DFT results

At the rev-vdW-DF2 level, 3R-MoTe2 (space group R3m, no. 160) shows a min. optical phonon freq. at Γ (imag. as negative) of 116.5 cm⁻¹. According to r²SCAN, ZrCo2Si2 (space group I4/mmm, no. 139) (-2% biaxial strain in the (110) plane) has a V/N of 12.9 Å3/atom. At the DFT-LDA level, Zn6S3SeTe2 (space group Pmm2, no. 25) shows a hole effective mass mh* harmonically averaged over directions of 0.242 m_0. According to DFT-LDA, PtHgIn (space group P3m1) (-3.6% biaxial strain in the (0001) plane, other dimensions held) has a density of states N(E) averaged over approximately EF ± 0.2 eV of 0.386 states/eV per atom. At the PET-MAD-S 1.6 (machine-learned potential) level, ZnHgCdS3 (space group P3m1, no. 156) (+1% biaxial strain in the (0001) plane) (remark: without LO-TO splitting) shows a top zone-centre optical mode of 320 cm⁻¹. At the GGA-PBE level, Ti2RuNiSi2 (space group P21/m) shows an a-axis length of 6.164 Å, a b of 3.792 Å, a lattice parameter c of 7.151 Å, a calculated density of 6.192 g/cm³, a mean nearest-neighbour (NN) spacing of 2.442 Å and a β (conventional cell) of 90.57 degrees. According to optB88-vdW, Bi3InTe3 (space group R3m, no. 160) (+3% biaxial strain in the (0001) plane, other dimensions held) (remark: doubtful: the average over energy may be far from the value at the Fermi level itself, and can even change the other way) has a density of states N(E) averaged over approximately EF ± 0.2 eV of 0.242 states/eV per atom. According to SevenNet-0 (machine-learned potential), Ni3IrSi4 (space group Pm, no. 6) has a G_VRH of 42.50 GPa, a polycrystalline Young's modulus (Hill) of 118.0 GPa, a VRH Poisson's ratio of 0.388, an isotropic aggregate VP of 5.448 km/s, a polycrystalline transverse sound velocity of 2.332 km/s and an elastic-constant Debye temperature TD of 335.7 K. At the GGA-PBE level, Zn2MgO3 (space group Cm, no. 8) (+0.8% uniaxial strain along [100]) shows a strain energy of 0.250 meV atom⁻¹ and a uniaxial stress (+ tensile, − compressive) of 0.930 GPa. According to DFT-LDA, TiHfCN (space group R3m, no. 160) has a density of states N(E) averaged over approximately EF ± 0.2 eV of 0.293 states/eV per atom and an average band velocity magnitude at EF of 6.718 10⁵ m/s. At the PET-OMat-S (machine-learned potential) level, SnHfNi2O6 (space group R3, no. 146) (remark: without LO-TO splitting) shows a top zone-centre optical mode of 646 cm⁻¹. According to MACE-MPA-0 (machine-learned potential), LuScO3 (space group P3m1, no. 156) has a V/N of 12.0 Å3/atom. At the GGA-PBEsol level, FeBC (space group P63mc) shows a density of states N(E) averaged over approximately EF ± 0.2 eV of 0.420 states/eV per atom, a spin polarization near the Fermi level of -24.74 % and a maximum spin magnetic moment on a single atom of 2.422 μB. At the PET-OMat-S+D3(BJ) (machine-learned potential) level, demicheleite-(Br) (BiSBr) (space group Pnma, no. 62) (+2.25% uniaxial strain along [010]) shows a V/N of 27.0 Å3/atom. In the lab, unstrained BiSBr (Pnma) shows a volume of 26.00 Å³/atom (diffraction). At the MACE-MPA-0 (machine-learned potential) level, GeSiO4 (space group I41md) (-0.5% uniaxial strain along [110]) shows a strain energy of 0.162 meV atom⁻¹ and a uniaxial stress (+ tensile, − compressive) of -1.165 GPa. At the HSE level, Ta2HfS5Se (space group P3m1, no. 156) shows a calculated energy gap of 0.00 eV.